First-principles data

2H-tungsten(IV) sulfide, (0001) plane strained biaxially by +2%
functional: GFN1-xTB (tight binding)
remark: doubtful: it relaxed to a cell whose proportions differ from the given one's by over 8%
calculated minimum direct energy gap: 1.832 eV
measured: unstrained WS2 (P63/mmc): smallest direct gap = 2.0 eV (300 K, A exciton transition energy, exciton binding not added)

tetragonal InAl2P2As in I-4m2, No. 119, (110) plane strained biaxially by -1.5%
functional: r²SCAN+D4
V/N: 22.3 Å³/atom

tetragonal La5PdSn2 in I4/mmm, No. 139
functional: LDA (VWN)
D(E) averaged from about 0.4 eV below to about 0.4 eV above E_F: 1.084 states/eV per atom

monoclinic PtAg2Cu3 in P2/m, No. 10, in the NiAg2Cu3 lattice
functional: DFT-HSE06
D(E) averaged from about 0.2 eV below to about 0.2 eV above E_F: 0.224 states/eV per atom

K2TeBr6 in I4/m
functional: GW (G0W0@r²SCAN)
calculated minimum direct energy gap: 4.036 eV

tetragonal Cs2AuCl in P4/mmm, No. 123
functional: DFT-r2SCAN
electron effective mass: 0.38 m_e

hexagonal SrCuPb in P63/mmc, No. 194
functional: PET-MAD-S 1.6 (machine-learned potential)
formation energy from the elements: -0.36 eV atom⁻¹

Ga2Al2P3Sb in R3m, +2.25% shear strain between [0001] and [1-100]
functional: MACE-MPA-0 (machine-learned potential)
strain energy: 1.181 meV per atom
shear stress σ_s: 0.741 GPa

CdI2-type nickel(IV) oxide, +0.8% [1-100] uniaxial strain
functional: SevenNet-0+D3(BJ) (machine-learned potential)
V/N: 9.8 Å³/atom

NaLiMg2I6 in Cm
functional: DFT-r2SCAN
electron effective mass: 0.33 m_e

rhombohedral Ga3Al2N4P in R3m, No. 160
functional: OFR2
D(E) averaged from about 0.2 eV below to about 0.2 eV above E_F: 0.067 states/eV per atom

Ba2Ca2BiTe2Br in I4/mmm
functional: DFT-HSE06
V/N: 38.9 Å³/atom

orthorhombic Rb2TeS2 in Cmc21, No. 36
functional: MS2
calculated minimum direct energy gap: 1.566 eV

rhombohedral Pd5In in R32, No. 155
functional: DFT-PBEsol
ρ(300 K): 8.0 μΩ-cm

tetragonal TaNbCu3Al3 in P4mm, No. 99
functional: DFT-PBEsol
V/N: 14.5 Å³/atom

orthorhombic RbMg3ZnPAs2 in Pmm2, No. 25
functional: SCAN0
calculated energy band gap: 2.70 eV

cubic NiLi7 in Fm-3m, No. 225
functional: PET-OMat-S (machine-learned potential)
lowest q = 0 optical phonon frequency ν_opt (minus sign if imaginary): 94.60 1/cm

AuSn in P21/m
functional: DFT (LDA)
V/N: 21.1 Å³/atom
measured: AuSn (P63/mmc): volume = 22.35 Å³/atom (diffraction)

FeInF6 in R-3
functional: DFT-HSE06
remark: not the ground state
calculated energy band gap: 5.03 eV

orthorhombic Ag4Hg in Immm, No. 71
functional: DFT-HSE06
V/N: 18.5 Å³/atom

monoclinic Cd2Hg2SeS2Te in Pm, No. 6, -2% [010] uniaxial strain
functional: DFT-HSE06
calculated minimum direct energy gap: 0.209 eV

orthorhombic GaAlB2Sb4 in Amm2, No. 38
functional: DFT-PBEsol
remark: without LO-TO splitting
ω_max(Γ): 517 1/cm

orthorhombic CsMgCuSe2 in Cmme, No. 67
functional: DFT-PBEsol
arithmetic mean of the Voigt and Reuss shear moduli: 11.35 GPa
VRH Young's modulus: 29.11 GPa
VRH Poisson's ratio: 0.282
v_L (polycrystal): 2.873 km/s
transverse sound velocity v_t of the polycrystalline aggregate: 1.582 km/s

Hg2Zn4SeTe5 in P3m1
functional: SOGGA
V/N: 28.8 Å³/atom